With r2SCAN+rVV10, we obtain for BaSnS2 [#14] a bulk over shear modulus of 1.94, a longitudinal sound speed of 3.49 km/s, a transverse sound speed of 1.93 km/s, a mean sound speed of 2.15 km/s, a Debye temperature of 209 K and a minimum lattice thermal conductivity of 0.43 W/(m K). In the lab, it shows a Debye temperature of 198 K (monoclinic, powder, calorimetric, heat capacity).
Calculations on Sr4Ca3Ag2 [#12] with DFT (r2SCAN) (remark: metallic, and in good metals electrons carry most of the heat) yield a bulk over shear modulus of 2.63, a longitudinal sound speed of 3.01 km/s, a transverse sound speed of 1.51 km/s, a mean sound speed of 1.69 km/s, a Debye temperature of 146 K and a minimum lattice thermal conductivity of 0.28 W/(m K).
Calculations on Sr2CaWO6 [P21/c] with DFT (r2SCAN) yield a bulk over shear modulus of 1.96, a longitudinal sound speed of 6.01 km/s, a transverse sound speed of 3.31 km/s, a mean sound speed of 3.69 km/s, a Debye temperature of 458 K and a minimum lattice thermal conductivity of 1.2 W/(m K).
Calculations on cubic Cr3B7O13Br boracite with r2SCAN+U yield a bulk over shear modulus of 1.58, a longitudinal sound speed of 9.00 km/s, a transverse sound speed of 5.27 km/s, a mean sound speed of 5.85 km/s, a Debye temperature of 827 K and a minimum lattice thermal conductivity of 2.5 W/(m K).
Calculations on Mn6FeIr [#123] with DFT (r2SCAN) (remark: metallic, and in good metals electrons carry most of the heat) yield a bulk over shear modulus of 1.47, a longitudinal sound speed of 5.18 km/s, a transverse sound speed of 3.09 km/s, a mean sound speed of 3.42 km/s, a Debye temperature of 426 K and a minimum lattice thermal conductivity of 1.1 W/(m K).
With DFT (r2SCAN), we obtain for Ag2Au4Zn3 [#12] (remark: metallic, and in good metals electrons carry most of the heat) a bulk over shear modulus of 4.93, a longitudinal sound speed of 3.43 km/s, a transverse sound speed of 1.37 km/s, a mean sound speed of 1.55 km/s, a Debye temperature of 183 K and a minimum lattice thermal conductivity of 0.54 W/(m K).
With DFT (r2SCAN), we obtain for Sr5Si2As [I4/mcm] a bulk over shear modulus of 1.38, a longitudinal sound speed of 4.37 km/s, a transverse sound speed of 2.65 km/s, a mean sound speed of 2.93 km/s, a Debye temperature of 276 K and a minimum lattice thermal conductivity of 0.54 W/(m K).
Calculations on AgBi5S8 [#216] with r2SCAN+rVV10 yield a bulk over shear modulus of 7.14, a longitudinal sound speed of 3.37 km/s, a transverse sound speed of 1.16 km/s, a mean sound speed of 1.32 km/s, a Debye temperature of 130 K and a minimum lattice thermal conductivity of 0.35 W/(m K).
Calculations on Hf2Pd2GaSb [#122] with DFT (r2SCAN) yield a bulk over shear modulus of 2.28, a longitudinal sound speed of 4.55 km/s, a transverse sound speed of 2.39 km/s, a mean sound speed of 2.68 km/s, a Debye temperature of 293 K and a minimum lattice thermal conductivity of 0.70 W/(m K).
With DFT (r2SCAN), we obtain for Sr3PdP4 [#71] a bulk over shear modulus of 2.00, a longitudinal sound speed of 4.97 km/s, a transverse sound speed of 2.72 km/s, a mean sound speed of 3.03 km/s, a Debye temperature of 311 K and a minimum lattice thermal conductivity of 0.69 W/(m K).
With DFT (r2SCAN), we obtain for Hf2Ga2Al [#43] (remark: metallic, and in good metals electrons carry most of the heat) a bulk over shear modulus of 1.65, a longitudinal sound speed of 4.86 km/s, a transverse sound speed of 2.82 km/s, a mean sound speed of 3.13 km/s, a Debye temperature of 359 K and a minimum lattice thermal conductivity of 0.87 W/(m K).
With DFT (r2SCAN), we obtain for KAuF4 [#140] a bulk over shear modulus of 2.55, a longitudinal sound speed of 2.88 km/s, a transverse sound speed of 1.46 km/s, a mean sound speed of 1.64 km/s, a Debye temperature of 190 K and a minimum lattice thermal conductivity of 0.49 W/(m K).